Simulation summary

LDA predicts that AlV$_2$O$_4$ (aluminum vanadium oxide) (Fd-3m) (started as Imma) (remark: not the ground state) has a net magnetization of 0.00 μB/atom.
PET-OMAD-S (machine-learned potential) gives GaIn$_4$As$_5$ (gallium indium arsenide) (Cm) (remark: without LO-TO splitting) a highest optical phonon frequency at Γ of 238 cm-1. Experimentally, In0.8Ga0.2As (alloy, F-43m) has a highest zone-centre phonon of 250 cm⁻¹ (far-infrared reflectivity).
PET-OMAD-S (machine-learned potential) gives HfWN2 (P-6m2) a C$_{44}$ of 154.2 GPa, a Poisson's ratio ν$_H$ in the Hill approximation of 0.300, a longitudinal wave speed c$_L$ in a polycrystal of 5.547 km s⁻¹, a shear sound speed (polycrystalline) of 2.963 km s⁻¹ and an elastic Debye temperature θ$_D$ of 448.6 K.
PBEsol predicts that Pb2ZrTiO6 (P4/mmm) has a calculated lowest direct bandgap of 1.648 eV.
PBE gives cubic perovskite lead titanate a calculated E$_{gap}$ of 1.66 eV.
r2SCAN predicts that WReS$_4$ (tungsten rhenium sulfide) (P-6m2) has an average DOS within approximately ±0.2 eV of the Fermi level of 0.360 states/eV per atom, a degree of spin polarisation around E$_F$ of 83.56 % and a maximum spin magnetic moment on a single atom of 0.675 Bohr magnetons.
HSE06@PBE predicts that a 2D sheet of lead telluride has a calculated E$_{gap}$ of 1.45 eV.
SevenNet-0 (machine-learned potential) predicts that PtNi intermetallic (R-3m) has an average volume per atom of 13.5 A^3/atom.
PBE predicts that Ti$_3$VSi$_4$ (titanium vanadium silicide) (Pmmm) (+3% biaxial strain in the (010) plane) has a distance from vanadium to the furthest atom in its first coordination sphere of 2.794 Å and a lattice strain perpendicular to the (010) planes of -4.526 %.
revPBE+SOC gives a sheet of TaS2 an average DOS within approximately ±0.2 eV of the Fermi level of 0.501 states/eV per atom.
PBE0@PBE predicts that tetragonal K2SnCl6 (P4/mnc) (-1.5% uniaxial strain along [001]) has a calculated E$_{gap}$ of 4.77 eV.
PBE+D3(BJ) predicts that SbSI (Pnma) (+2.25% uniaxial strain along [001], other dimensions held) has an E$_{strain}$ of 1.211 meV atom⁻¹ and a uniaxial stress σ (positive in tension) of 0.610 GPa.
LDA predicts that rock-salt AgF (Fm-3m) (+0.5% biaxial strain in the (110) plane) has a mean Fermi velocity ⟨v$_F$⟩ of 2.243 10⁵ m/s, an E$_{strain}$ of -0.081 meV atom⁻¹ and a mean in-plane stress (negative in compression) of -0.135 GPa.
r2SCAN predicts that rocksalt lithium bromide (Fm-3m) (at 0.5 GPa) has an average electron effective mass of 0.37 m₀.
PET-MAD-S 1.6 (machine-learned potential) predicts that LuAlO3 (R3c) (+1.6% biaxial strain in the (0001) plane, other dimensions held) has an E$_{strain}$ of 8.482 meV atom⁻¹ and a mean in-plane stress (negative in compression) of 8.210 GPa.
PET-OMat-S (machine-learned potential) predicts that Sc$_3$GaAl$_2$N$_6$ (scandium gallium aluminum nitride) (P3m1) has a C$_{44}$ of 63.37 GPa.
HSE06@PBE predicts that Sn$_2$HfGeN$_4$ (Cm) (+1.5% uniaxial strain along [100]) has a calculated lowest direct bandgap of 2.336 eV.
PBE gives RuCoPtSi6 (P3m1) an E$_{form}$ of -0.40 eV atom⁻¹.
PBEsol gives Ge4Si (Imma) (-0.75% biaxial strain in the (010) plane) a length of lattice vector a of 3.953 Å, a unit-cell parameter b of 4.002 Å, a lattice parameter c of 27.93 Å, a ρ of 4.789 g cm⁻³, a mean distance to the closest neighbouring atom of 2.421 Å and a d$_{min}$(Ge–first shell) of 2.416 Å.
r2SCAN gives Sc$_3$GaO$_6$ (scandium gallium oxide) (R32) (R32 order with 38% unlike pairs) (remark: doubtful: it includes the strain energy of another functional's geometry) a relative energy E$_{rel}$ (reference: R3 ordering) of 0.156 meV atom⁻¹.
PET-OMat-S (machine-learned potential) predicts that CaMnPb2 (I4/mmm) (remark: not the ground state; without LO-TO splitting) has a highest optical phonon frequency at Γ of 173 cm-1.
LDA gives LuGe2TaO6 (P4/mmm) (remark: doubtful: it includes the strain energy of another functional's geometry) an E$_{form}$ of -2.20 eV atom⁻¹.
PBE+D3(BJ) predicts that Cd$_2$AsI (R3m) (remark: without LO-TO splitting) has a highest optical phonon frequency at Γ of 208 cm-1.
LDA predicts that Ce2ZrO6 (P-3m1) has a calculated lowest direct bandgap of 1.901 eV.
GFN1-xTB (tight binding) gives 2H-NbS2 (P63/mmc) (at 6 GPa) (remark: without LO-TO splitting) a highest optical phonon frequency at Γ of 387 cm-1. As measured, NbS2 (3-layer polytype, R3m) at ambient pressure has a highest zone-centre phonon of 450 cm⁻¹ (Raman spectroscopy).
MACE-MPA-0 (machine-learned potential) gives InVSe$_4$ (indium vanadium selenide) (P2$_1$/c) (+1% uniaxial strain along [010]) an E$_{strain}$ of 0.542 meV atom⁻¹ and a uniaxial stress σ (positive in tension) of 0.757 GPa.
LDA gives HZO (P-4m2) (on the lattice of HfTiO4) a calculated lowest direct bandgap of 4.452 eV.
revPBE gives Ge2SbGaTe5 (P3m1) (-0.75% biaxial strain in the (0001) plane) a calculated E$_{gap}$ of 0.00 eV.
WC gives a 2D sheet of zirconium disulfide (-1.5% uniaxial strain along a shortest lattice vector) a CBM depth below vacuum of 5.36 eV.
PBEsol gives In$_2$AsSb (R3m) (-1% uniaxial strain along [1-100]) an average transverse strain of 0.323 %.
PBEsol gives TaNbCN (P-6m2) a length of lattice vector a of 2.977 Å, a lattice parameter c of 11.41 Å, a ρ of 11.37 g cm⁻³, a mean distance to the closest neighbouring atom of 2.214 Å, a d$_{min}$(Nb–first shell) of 2.213 Å and a distance from niobium to the furthest atom in its first coordination sphere of 2.259 Å.
RPBE predicts that TaCoRe intermetallic (P3m1) (remark: doubtful: it includes the strain energy of another functional's geometry) has an E$_{form}$ of 0.05 eV atom⁻¹.